Compound	Space group	Functional	Calculated E_gap [eV]	lab value
BaAl₂SiSe₆	P1, no. 1	SCAN	2.86	-
MoWS₂Se₂	Cm, no. 8	DD-PBE0	1.30	MoWS2Se2 (alloy, P63/mmc): optical gap = 1.74 eV (nanostructure, UV-Vis absorbance)